{"compound": "ordered Mg0.5Cd0.5Se", "space_group": "P3m1, trigonal", "system": "in the unit cell of MgCdS2", "method": "revTPSS", "computed min. direct gap [eV]": 1.979}
{"compound": "O6SiSnZn2", "space_group": "R3, rhombohedral", "system": "+2.4% biaxial strain parallel to (0001), zero out-of-plane strain", "method": "DFT-PBEsol", "computed min. direct gap [eV]": 2.043}
{"compound": "OSn", "space_group": "P4/nmm, tetragonal", "system": "in the unit cell of PbO", "method": "rev-vdW-DF2", "computed min. direct gap [eV]": 1.812, "measured": "unstrained OSn (P4/nmm): smallest direct gap = 2.27 eV"}
{"compound": "wurtzite AlSb", "space_group": "P6_3mc, hexagonal", "system": "biaxially strained by +1.2% in the (0001) plane", "method": "PBE+D4", "computed min. direct gap [eV]": 0.859, "measured": "unstrained AlSb (F-43m): smallest direct gap = 2.3 eV"}
{"compound": "cubic perovskite CaO3Ti", "method": "hybrid DFT (HSE06)", "computed min. direct gap [eV]": 3.890, "measured": "CaO3Ti (orthorhombic perovskite, Pnma): smallest direct gap = 3.5 eV (Gamma-Gamma, approximate)"}
{"compound": "ordered Ga0.5Al0.5Sb", "space_group": "P-4m2, tetragonal", "method": "PBEsol+D3(BJ)", "computed min. direct gap [eV]": 0.686}
{"compound": "Ge2N4SnZn", "space_group": "Cm, monoclinic", "method": "hybrid DFT (HSE06)", "computed min. direct gap [eV]": 1.571}
{"compound": "high quartz (O2Si)", "method": "PBE+D3", "computed min. direct gap [eV]": 5.710, "measured": "O2Si (P42/mnm): optical gap = 8.75 eV (single crystal, 290 K, optical absorption threshold)"}
{"compound": "Ge2HfO6Ti", "space_group": "P4/mmm, tetragonal", "method": "DFT-PBEsol", "computed min. direct gap [eV]": 1.645}
{"compound": "ordered MgS0.75Te0.25", "space_group": "Pm, monoclinic", "system": "[010] axis strained by +2.25%, remaining dimensions unchanged", "method": "DFT-PBEsol", "computed min. direct gap [eV]": 2.094}
{"compound": "GaN", "space_group": "P-6m2, hexagonal", "method": "rev-vdW-DF2", "computed min. direct gap [eV]": 1.536, "measured": "GaN (hexagonal, P63mc): band gap = 3.4 eV"}
{"compound": "O3-NaO2Rh", "space_group": "R-3m, rhombohedral", "system": "+3% biaxial strain parallel to (0001), zero out-of-plane strain", "method": "DFT-PBE", "computed min. direct gap [eV]": 1.405, "measured": "unstrained NaO2Rh (R-3m): band gap = 1.8 eV (298 K, UV-vis diffuse reflectance)"}